Computed values

| compound | symmetry | system | method | result | measured |
|---|---|---|---|---|---|
| Ta2NbVO10 | Pm | -2.4% biaxial strain in the (001) plane, other dimensions held | r2SCAN meta-GGA | mean distance to the nearest neighbour 1.828 Å; shortest distance from V to its first shell of neighbours 1.605 Å; longest distance from V to its first shell of neighbours 2.022 Å | - |
| Cd2SSe | P-4m2 | +3% biaxial strain in the (110) plane | MACE-MPA-0 (machine-learned potential) | volume 28.5 Å³ per atom | - |
| open-framework silicon (Si24) | - | - | DFT-LDA | bulk modulus 84 GPa | bulk modulus = 91 GPa (powder, synchrotron X-ray diffraction in a diamond anvil cell) |
| SrMoN2 | P4/nmm | at 20 GPa | DFT (PBEsol) | volume 13.2 Å³ per atom | - |